{"compound": "Mg6ZnSe7", "space_group": "R-3m, No. 166", "method": "SevenNet-0 (machine-learned potential)", "volume [Å³ per atom]": 20.7}
{"compound": "Pb3CdSeTe3", "space_group": "Amm2, No. 38", "system": "+2.4% shear, axes [010] and [100]", "method": "DFT-PBEsol", "mean distance to the nearest neighbour [Å]": 2.914, "shortest distance from Te to its first shell of neighbours [Å]": 2.881, "longest distance from Te to its first shell of neighbours [Å]": 3.393}
{"compound": "ZnGeN2", "space_group": "P2_1/c, No. 14", "system": "[100] axis strained uniaxially by -1%", "method": "DFT-PBE", "hole mass (harmonic mean over directions) [m_e]": 0.610, "energy relative to the unstrained cell [meV/atom]": 0.728, "uniaxial stress, positive in tension [GPa]": -1.776}
{"compound": "WCo2Al", "space_group": "Fm-3m, No. 225", "system": "AFM, alternating (111) planes", "method": "DFT (LDA)", "density of states within about 0.4 eV of the Fermi level [states/eV per atom]": 1.292, "largest spin moment on one atom [μB]": 0.000}
{"compound": "LaPd2Ga3", "space_group": "P6/mmm", "system": "+2.4% biaxial strain in the (10-10) plane", "method": "DFT-r2SCAN", "volume [Å³ per atom]": 18.9, "measured": "unstrained LaPd2Ga3 (P6/mmm): volume = 18.29 Å³/atom (diffraction)"}
{"compound": "Be12V", "space_group": "I4/mmm, No. 139", "system": "ε_biax = -0.5% in the (001) plane", "method": "DFT (LDA)", "net moment [μB per atom]": 0.00}
{"compound": "HgMnTe2", "space_group": "Pmmm, No. 47", "method": "DFT-PBEsol", "density of states within about 0.4 eV of the Fermi level [states/eV per atom]": 0.351, "largest spin moment on one atom [μB]": 4.011}
{"compound": "γ-TiCu", "space_group": "P4/nmm", "method": "DFT-r2SCAN", "density of states at the Fermi level [states/eV per atom]": 0.586, "mean Fermi velocity [10⁵ m/s]": 3.965}
{"compound": "fluorite-type CoSi2", "space_group": "Fm-3m", "method": "GFN1-xTB (tight binding)", "longitudinal speed of sound in a polycrystal [km/s]": 7.028, "transverse speed of sound in a polycrystal [km/s]": 3.013, "elastic Debye temperature [K]": 423.9, "measured": "Debye temperature = 520 K (calorimetric, low-temperature specific heat)"}
{"compound": "Sr2MgReO6", "space_group": "Fm-3m, No. 225", "method": "DFT-r2SCAN", "energy of formation [eV per atom]": -2.72}
{"compound": "ordered Ge0.75Si0.25O2", "space_group": "C2, No. 5", "system": "ε_biax = +1.6% in the (010) plane", "method": "DFT (LDA)", "hole mass (harmonic mean over directions) [m_e]": 2.918}
{"compound": "NaCuS", "space_group": "P4/nmm", "method": "DFT-PBEsol", "mean electron mass [electron masses]": 0.11}